HfTaNbC3 [P3m1] by LAK -> density of states within about 0.4 eV of the Fermi level 0.257 states/eV per atom
In2GaSb2As [Cm] by PET-MAD-S 1.6 (machine-learned potential) -> lowest optical phonon at the zone centre (negative if imaginary) 50.38 cm⁻¹
Hf2ZrTiO8 [Cmmm], -1.2% biaxial strain in the (010) plane by PET-OMat-S (machine-learned potential) -> volume 12.0 Å³ per atom
Ga2SbAs [P-4m2] by DFT-PBE (remark: doubtful: it includes the strain energy of another functional's geometry) -> formation energy -0.21 eV per atom
polar orthorhombic zirconium oxide, -0.5% biaxial strain in the (001) plane by rigid-ion Morse (force field) -> volume 11.3 Å³ per atom [experiment: unstrained ZrO2 (Pca21): volume = 11.28 Å³/atom (diffraction)]
Al5PAs3Sb [R3m] by SevenNet-l3i5 (machine-learned potential) -> formation energy -0.44 eV per atom
Bi3Te2Se [P-3m1] by PET-OMat-S+D3(BJ) (machine-learned potential) -> shear modulus (Hill average) 17.62 GPa, Young's modulus (Hill average) 46.37 GPa, elastic constant C11 70.94 GPa, elastic constant C12 30.42 GPa, elastic constant C13 33.01 GPa, elastic constant C33 48.56 GPa
LiCoMnO4 [Imma] by PBE+U -> lattice constant a 5.745 Å, lattice constant b 5.794 Å, lattice constant c 8.089 Å